Simulation summary

Task: estimate the PBEsol result for SbI3 (P6_3, No. 173).
Answer: lattice constant a 7.313 Å, lattice constant c 6.829 Å, density 5.276 g/cm³ and mean distance to the nearest neighbour 2.912 Å
Experimentally, SbI3 (hexagonal, R-3) has a density of 4.917 g/cm³ (290 K).

Task: estimate the PBEsol result for PtNi7Ge7Si (Cm, No. 8) (-0.8% biaxial strain in the (001) plane).
Answer: lattice constant a 11.44 Å, lattice constant b 6.853 Å, lattice constant c 5.411 Å, density 8.944 g/cm³, mean distance to the nearest neighbour 2.329 Å and shortest distance from Ge to its first shell of neighbours 2.310 Å

Task: estimate the PBE result for Pt2CoNiSi4 (Pm, No. 6).
Answer: lattice constant a 5.348 Å, lattice constant b 3.485 Å, lattice constant c 5.885 Å, density 9.387 g/cm³, mean distance to the nearest neighbour 2.354 Å and β of the conventional cell 90.14 °

Task: estimate the r²SCAN result for NbAg (P4/nmm, No. 129) (-0.5% biaxial strain in the (001) plane).
Answer: lattice constant a 3.405 Å, lattice constant c 6.150 Å, density 9.351 g/cm³, mean distance to the nearest neighbour 2.784 Å, shortest distance from Ag to its first shell of neighbours 2.807 Å and longest distance from Ag to its first shell of neighbours 3.405 Å

Q: What does rev-vdW-DF2 give for ordered PbS0.5Se0.5 (Amm2, No. 38)?
A: The lattice constant a is 4.389 Å, the lattice constant b is 4.215 Å, the lattice constant c is 11.84 Å, the density is 7.969 g/cm³, the mean distance to the nearest neighbour is 2.779 Å and the shortest distance from Pb to another atom is 2.711 Å.

Q: What does PBEsol give for ordered Zr0.4Ti0.6N (R-3m, No. 166) (-1.5% biaxial strain in the (0001) plane)?
A: The lattice constant a is 3.035 Å, the lattice constant c is 38.10 Å, the density is 6.490 g/cm³, the mean distance to the nearest neighbour is 2.139 Å, the shortest distance from N to its first shell of neighbours is 2.112 Å and the longest distance from N to its first shell of neighbours is 2.239 Å.

Q: What does PBE give for PdNiGe2 (Pmn2_1, No. 31)?
A: The lattice constant a is 3.553 Å, the lattice constant b is 5.627 Å, the lattice constant c is 6.092 Å, the density is 8.464 g/cm³, the mean distance to the nearest neighbour is 2.438 Å and the shortest distance from Ge to its first shell of neighbours is 2.429 Å.

Task: estimate the PBE result for ordered Na0.5Li0.5S (P6_3/mmc, No. 194).
Answer: lattice constant a 4.181 Å, lattice constant c 10.51 Å, density 1.963 g/cm³, mean distance to the nearest neighbour 2.451 Å, shortest distance from Li to its first shell of neighbours 2.641 Å and longest distance from Li to its first shell of neighbours 2.641 Å

Task: estimate the PBE+D3(BJ) result for BPO4 (I222, No. 23).
Answer: lattice constant a 4.227 Å, lattice constant b 4.537 Å, lattice constant c 7.316 Å, density 2.504 g/cm³, mean distance to the nearest neighbour 1.518 Å and shortest distance from B to its first shell of neighbours 1.508 Å
When BPO4 (tetragonal, I-4) is measured, the density is 2.804 g/cm³ (X-ray density, grown by chemical transport).

Task: estimate the PBEsol result for CuZnO2 (P3m1, No. 156).
Answer: lattice constant a 3.178 Å, lattice constant c 5.252 Å, density 5.818 g/cm³ and mean distance to the nearest neighbour 1.937 Å

Q: What does PBE give for BaSrTi2O6 (Amm2) (+0.75% uniaxial strain along [001])?
A: The lattice constant a is 3.952 Å, the lattice constant b is 7.905 Å, the lattice constant c is 8.316 Å, the density is 5.327 g/cm³, the mean distance to the nearest neighbour is 2.070 Å and the shortest distance from Sr to its first shell of neighbours is 2.676 Å.

Task: estimate the PBE result for Sr2Zr2Ir4Ga (C2/m, No. 12).
Answer: lattice constant a 10.99 Å, lattice constant b 4.068 Å, lattice constant c 8.975 Å, density 10.48 g/cm³, mean distance to the nearest neighbour 2.708 Å and β of the conventional cell 109.1 °

Task: estimate the PBEsol result for Ta3Al3C5 (P6_3/mmc, No. 194) (-1% uniaxial strain along [1-100]).
Answer: lattice constant a 3.219 Å, lattice constant c 26.76 Å, density 9.399 g/cm³, mean distance to the nearest neighbour 2.073 Å, shortest distance from Al to its first shell of neighbours 1.864 Å and longest distance from Al to its first shell of neighbours 2.041 Å

Q: What does PBE give for tetragonal BaNi2As2 (at 1.5 GPa)?
A: The lattice constant a is 4.131 Å, the lattice constant c is 11.75 Å, the density is 6.701 g/cm³ and the mean distance to the nearest neighbour is 2.573 Å.
As measured, BaNi2As2 (I4/mmm) at ambient pressure has a = 4.112, c = 11.54 Å.

Task: estimate the r²SCAN result for Ag5In4Sn (Cm, No. 8) (+2% biaxial strain in the (010) plane).
Answer: lattice constant a 19.82 Å, lattice constant b 3.037 Å, lattice constant c 7.341 Å, density 8.402 g/cm³, mean distance to the nearest neighbour 2.932 Å and shortest distance from In to its first shell of neighbours 2.913 Å

Q: What does PBE+U give for Sr7MnIr2O12 (R32, No. 155)?
A: The lattice constant a is 9.805 Å and the lattice constant c is 11.68 Å.

Task: estimate the PBEsol result for RhCu (P-6m2, No. 187) (-1% biaxial strain in the (0001) plane).
Answer: lattice constant a 2.598 Å, lattice constant c 4.293 Å, density 11.02 g/cm³, mean distance to the nearest neighbour 2.598 Å, shortest distance from Rh to its first shell of neighbours 2.598 Å and longest distance from Rh to its first shell of neighbours 2.619 Å

Q: What does PBEsol give for ScInSi2O7 (C2, No. 5)?
A: The lattice constant a is 6.572 Å, the lattice constant b is 8.582 Å, the lattice constant c is 4.727 Å, the density is 4.187 g/cm³ and the mean distance to the nearest neighbour is 1.726 Å.

Q: What does PBEsol give for TaNbRu2 (P4/mmm) (+1.6% biaxial strain in the (001) plane)?
A: The lattice constant a is 3.080 Å, the lattice constant c is 6.647 Å, the density is 12.54 g/cm³, the mean distance to the nearest neighbour is 2.707 Å, the shortest distance from Ru to its first shell of neighbours is 2.674 Å and the longest distance from Ru to its first shell of neighbours is 3.103 Å.

Task: estimate the PBE result for CoAuCu2Sn4 (P3m1, No. 156).
Answer: lattice constant a 4.131 Å, lattice constant c 10.64 Å, density 9.063 g/cm³ and mean distance to the nearest neighbour 2.630 Å

Task: estimate the PBEsol result for ordered In0.5GaAl0.5O3 (Cm, No. 8) (-1.6% biaxial strain in the (001) plane).
Answer: lattice constant a 12.33 Å, lattice constant b 3.060 Å, lattice constant c 5.968 Å, density 5.708 g/cm³, mean distance to the nearest neighbour 1.850 Å and shortest distance from Al to its first shell of neighbours 1.766 Å

Task: estimate the PBE+D3(BJ) result for Ga4TeSe2S (P3m1) (P3m1 order with 25% unlike pairs).
Answer: lattice constant a 3.813 Å, lattice constant c 15.84 Å, density 4.967 g/cm³ and mean distance to the nearest neighbour 2.467 Å

Q: What does PBE+U give for WVO4 (Pna2_1, No. 33)?
A: The lattice constant a is 5.001 Å, the lattice constant b is 11.80 Å and the lattice constant c is 4.577 Å.

Task: estimate the PBEsol result for β-cristobalite SiO2 (Fd-3m, No. 227) (-0.5% biaxial strain in the (111) plane).
Answer: lattice constant a 7.414 Å, density 1.958 g/cm³, mean distance to the nearest neighbour 1.605 Å, shortest distance from Si to its first shell of neighbours 1.604 Å, longest distance from Si to its first shell of neighbours 1.608 Å and strain normal to the (111) plane 0.376 %
Experiment gives unstrained SiO2 (high (β) cristobalite, Fd-3m) a density of 2.22 g/cm³ (high-temperature polymorph). Experiment gives unstrained SiO2 (high cristobalite (cubic), Fd-3m) a = 7.13 Å (high-temperature form, called alpha in source).